compound  space group  system  expt.  functional  result
CaGa₂Si₂O₈  P3̄c1  -  -  PBE  a 5.220 Å; c lattice constant 15.18 Å; calculated density 3.372 g/cm3; ⟨d_NN⟩ 1.720 Å
Ba2ZrVS6  P-3m1  -  -  PBE  a 6.866 Å; c lattice constant 5.912 Å; calculated density 4.191 g/cm3; ⟨d_NN⟩ 2.611 Å; shortest center-to-vertex distance in the S coordination polyhedron 2.410 Å; distance from sulfur to the furthest atom in its first coordination sphere 2.542 Å
Hf₂ZrC₂N  P3m1  -  -  PBE  a 3.278 Å; c lattice constant 8.023 Å; calculated density 10.81 g/cm3; ⟨d_NN⟩ 2.296 Å
K₃V₂SbO₆  C2/m  -  -  PBE+U  a 5.649 Å; unit cell dimension b 9.776 Å; c lattice constant 6.353 Å; angle β between the conventional lattice vectors a and c 107.2 degrees
YAl₂GaN₄  Cmmm  biaxially strained by +1.5% in the (010) plane  -  PBE  a 6.285 Å; unit cell dimension b 8.524 Å; c lattice constant 3.186 Å; calculated density 5.226 g/cm3; ⟨d_NN⟩ 2.103 Å; shortest center-to-vertex distance in the N coordination polyhedron 2.014 Å
Sr₂ZrTiO₆  Amm2  P = 4 GPa  -  PBEsol  a 7.892 Å; unit cell dimension b 5.681 Å; c lattice constant 5.724 Å; calculated density 5.310 g/cm3; ⟨d_NN⟩ 2.058 Å; shortest center-to-vertex distance in the Zr coordination polyhedron 1.989 Å
beta-trisilicon tetranitride  P6₃/m  +2% [0001] uniaxial strain  unstrained Si3N4 (β, P63/m): a = 7.608, c = 2.911 Å, density 3.1 g/cm³ (ceramic, hot-pressed)  PBEsol  a 7.598 Å; c lattice constant 2.969 Å; calculated density 3.138 g/cm3; ⟨d_NN⟩ 1.737 Å; shortest center-to-vertex distance in the Si coordination polyhedron 1.734 Å; distance from silicon to the furthest atom in its first coordination sphere 1.755 Å
triiron carbide  Pnma  -  a = 5.084, b = 6.74, c = 4.514 Å (100 K, diffraction, on the paper's own axes), density 7.675 g/cm³ (cementite, X-ray density, X-ray diffraction)  LDA  a 4.857 Å; c lattice constant 4.327 Å; calculated density 8.632 g/cm3; ⟨d_NN⟩ 1.919 Å
aluminium thiophosphate  P4̄2c  biaxially strained by +1% in the (001) plane  -  PBE+D3(BJ)  a 5.747 Å; c lattice constant 8.549 Å; calculated density 2.190 g/cm3; ⟨d_NN⟩ 2.107 Å; shortest center-to-vertex distance in the P coordination polyhedron 2.074 Å; distance from phosphorus to the furthest atom in its first coordination sphere 2.074 Å
LuDyFe₄  F4̄3m  -  -  PBEsol  a 7.030 Å; calculated density 10.72 g/cm3; ⟨d_NN⟩ 2.628 Å; shortest center-to-vertex distance in the Dy coordination polyhedron 2.915 Å; distance from dysprosium to the furthest atom in its first coordination sphere 3.044 Å
GaAlNP  Pmm2  -  -  PBEsol  a 3.488 Å; unit cell dimension b 3.530 Å; c lattice constant 4.895 Å; calculated density 3.903 g/cm3; ⟨d_NN⟩ 2.063 Å; shortest center-to-vertex distance in the Ga coordination polyhedron 2.062 Å
YAlO3  Imma  +1.5% uniaxial strain along [001]  unstrained YAlO3 (Pnma): density 5.37 g/cm³ (298 K, Ce-activated)  PBEsol  a 5.179 Å; unit cell dimension b 7.367 Å; c lattice constant 5.316 Å; calculated density 5.366 g/cm3; ⟨d_NN⟩ 1.964 Å; shortest center-to-vertex distance in the Y coordination polyhedron 2.238 Å
L11 NiCu  -  -  -  PBEsol  a 2.473 Å; c lattice constant 12.20 Å; calculated density 9.425 g/cm3; ⟨d_NN⟩ 2.473 Å
Ba₂Ru₂N₃F₃  Fmm2  -  -  PBE  a 7.755 Å; c lattice constant 7.257 Å; calculated density 4.888 g/cm3; ⟨d_NN⟩ 2.230 Å; shortest center-to-vertex distance in the Ru coordination polyhedron 1.742 Å; distance from ruthenium to the furthest atom in its first coordination sphere 1.862 Å
HfZr₂N₃  Immm  biaxially strained by +2% in the (100) plane  -  r2SCAN  a 3.185 Å; unit cell dimension b 4.654 Å; c lattice constant 9.895 Å; calculated density 9.125 g/cm3; ⟨d_NN⟩ 2.276 Å; shortest center-to-vertex distance in the N coordination polyhedron 2.247 Å
ordered InP₀.₈As₀.₂  R3m  biaxially strained by +3% in the (0001) plane  -  PBE  a 4.373 Å; c lattice constant 51.19 Å; calculated density 4.542 g/cm3; ⟨d_NN⟩ 2.602 Å; shortest center-to-vertex distance in the In coordination polyhedron 2.585 Å; distance from indium to the furthest atom in its first coordination sphere 2.678 Å
Ba2CaTi3O9  P4/mmm  +0.5% biaxial strain in the (001) plane  -  PBE  a 4.001 Å; c lattice constant 11.89 Å; calculated density 5.253 g/cm3; ⟨d_NN⟩ 2.141 Å; shortest center-to-vertex distance in the Ba coordination polyhedron 2.829 Å; distance from barium to the furthest atom in its first coordination sphere 2.878 Å
LaPbAlTiO₆  I4̄m2  -  -  r2SCAN  a 5.461 Å; c lattice constant 7.722 Å; calculated density 7.455 g/cm3; ⟨d_NN⟩ 2.075 Å
CsHgBr₃  Pm3̄m  -  a = 5.77 Å (perovskite)  PBEsol  a 5.547 Å; calculated density 5.578 g/cm3; ⟨d_NN⟩ 3.003 Å; minimum Hg–neighbor distance d_min 2.773 Å
Cu2SSe  P3m1  -0.75% uniaxial strain along [0001]  -  PBE  a 3.893 Å; c lattice constant 17.00 Å; calculated density 5.317 g/cm3; ⟨d_NN⟩ 2.307 Å; shortest center-to-vertex distance in the S coordination polyhedron 2.253 Å; distance from sulfur to the furthest atom in its first coordination sphere 2.371 Å
CoPd₃Ni₂Si₃  I4̄m2  P = 6 GPa  -  r2SCAN  a 3.884 Å; c lattice constant 16.42 Å; calculated density 7.776 g/cm3; ⟨d_NN⟩ 2.369 Å; shortest center-to-vertex distance in the Si coordination polyhedron 2.365 Å; distance from silicon to the furthest atom in its first coordination sphere 2.382 Å
Ba₂Mn₂Sb₂O  P6₃/mmc  -0.5% [0001] uniaxial strain  unstrained Ba2Mn2Sb2O (P63/mmc): a = 4.703, c = 19.94 Å (295 K, powder X-ray diffraction)  PBE  a 4.748 Å; c lattice constant 20.01 Å; calculated density 5.476 g/cm3; ⟨d_NN⟩ 2.571 Å; shortest center-to-vertex distance in the O coordination polyhedron 2.009 Å; distance from oxygen to the furthest atom in its first coordination sphere 2.009 Å
Li3InMn2O6  C2/m  -  -  PBE+U  a 5.503 Å; unit cell dimension b 8.966 Å; c lattice constant 5.397 Å; angle β between the conventional lattice vectors a and c 112.9 degrees
ordered Si₃.₅Ge₀.₅C₃  R3m  -  -  rev-vdW-DF2  a 3.069 Å; c lattice constant 61.77 Å; calculated density 3.375 g/cm3; ⟨d_NN⟩ 1.930 Å; shortest center-to-vertex distance in the Ge coordination polyhedron 2.514 Å; distance from germanium to the furthest atom in its first coordination sphere 2.514 Å